DFT results

- PtTiS4 in #12: r²SCAN+rVV10 shifted to the HSE06 gap refractive index at long wavelengths 3.59, electronic permittivity 12.9, refractive index at 589 nm 3.21, birefringence at long wavelengths 0.854, birefringence at 589 nm 1.928, onset of direct absorption at 1 per μm 1.28 eV
- FrVP2S7 in #5: r²SCAN+rVV10 shifted to the HSE06 gap refractive index at long wavelengths 2.19, electronic permittivity 4.80, refractive index at 589 nm 2.29, birefringence at long wavelengths 0.172, birefringence at 589 nm 0.231, onset of direct absorption at 1 per μm 2.48 eV
- Tl2CeSb2S6 in #12: r²SCAN+rVV10 shifted to the HSE06 gap refractive index at long wavelengths 3.06, electronic permittivity 9.35, refractive index at 589 nm 3.84, birefringence at long wavelengths 0.267, birefringence at 589 nm 0.895, onset of direct absorption at 1 per μm 1.80 eV
- calcium metaborate tetrahydrate in #2: r²SCAN+rVV10 shifted to the HSE06 gap refractive index at long wavelengths 1.57, electronic permittivity 2.47, refractive index at 589 nm 1.58, birefringence at long wavelengths 0.017, birefringence at 589 nm 0.018, Abbe number 93; vs experiment: refractive index = 1.572 (frolovite, at 589 nm)
- Ba2CdUO6 in #225: r²SCAN shifted to the HSE06 gap refractive index at long wavelengths 2.01, electronic permittivity 4.04, refractive index at 589 nm 2.05, Abbe number 34, onset of direct absorption at 1 per μm 4.62 eV, calculated onset above band gap 0.95 eV
- C16H12CdN10O6 in #2: r²SCAN+rVV10 shifted to the HSE06 gap refractive index at long wavelengths 1.86, electronic permittivity 3.47, refractive index at 589 nm 1.96, birefringence at long wavelengths 0.662, birefringence at 589 nm 0.829, onset of direct absorption at 1 per μm 3.18 eV
- HoMoO4F in #14: r²SCAN shifted to the HSE06 gap refractive index at long wavelengths 1.96, electronic permittivity 3.84, refractive index at 589 nm 2.00, birefringence at long wavelengths 0.068, birefringence at 589 nm 0.075, Abbe number 31
- magnesium metastannate in #62: r²SCAN shifted to the HSE06 gap refractive index at long wavelengths 1.88, electronic permittivity 3.54, refractive index at 589 nm 1.92, birefringence at long wavelengths 0.003, birefringence at 589 nm 0.005, Abbe number 37
- CsCrSnF6 in Cm: r²SCAN+U shifted to the HSE06 gap refractive index at long wavelengths 1.59, electronic permittivity 2.53, refractive index at 589 nm 1.61, birefringence at long wavelengths 0.049, birefringence at 589 nm 0.053, Abbe number 44
- CsRb2Au3P2 in R-3m: r²SCAN+rVV10 shifted to the HSE06 gap refractive index at long wavelengths 2.71, electronic permittivity 7.35, refractive index at 589 nm 3.30, birefringence at long wavelengths 0.218, birefringence at 589 nm 0.577, onset of direct absorption at 1 per μm 1.97 eV
- CdP2 in P21/c: r²SCAN shifted to the HSE06 gap refractive index at long wavelengths 2.93, electronic permittivity 8.61, refractive index at 589 nm 3.19, birefringence at long wavelengths 0.205, birefringence at 589 nm 0.105, onset of direct absorption at 1 per μm 1.26 eV; vs experiment: CdP2 (P43212): refractive index = 3.281 (single crystal, at 632.8 nm, along c, 293 K); CdP2 (tetragonal): electronic permittivity = 7.7 (single crystal, along c, 300 K, infrared reflectivity oscillator fit)
- Cs2Pb2NpS6 in C2/m: r²SCAN+rVV10 shifted to the HSE06 gap refractive index at long wavelengths 2.61, electronic permittivity 6.80, refractive index at 589 nm 3.20, birefringence at long wavelengths 0.405, birefringence at 589 nm 0.779, onset of direct absorption at 1 per μm 1.64 eV
- Cs2Cu2US4 in C2/m: r²SCAN+rVV10 shifted to the HSE06 gap refractive index at long wavelengths 2.39, electronic permittivity 5.71, refractive index at 589 nm 2.78, birefringence at long wavelengths 0.289, birefringence at 589 nm 0.905, onset of direct absorption at 1 per μm 2.13 eV
- Rb2SrPa2O7 in I4/mmm: r²SCAN shifted to the HSE06 gap refractive index at long wavelengths 1.84, electronic permittivity 3.39, refractive index at 589 nm 1.87, birefringence at long wavelengths 0.058, birefringence at 589 nm 0.060, Abbe number 40
- AcInTeO6 in #163: r²SCAN shifted to the HSE06 gap refractive index at long wavelengths 1.85, electronic permittivity 3.41, refractive index at 589 nm 1.87, birefringence at long wavelengths 0.024, birefringence at 589 nm 0.025, Abbe number 46
- AgCrSe2 in R-3m: r²SCAN shifted to the HSE06 gap refractive index at long wavelengths 3.55, electronic permittivity 12.6, refractive index at 589 nm 3.68, birefringence at long wavelengths 0.307, birefringence at 589 nm 0.418, onset of direct absorption at 1 per μm 1.54 eV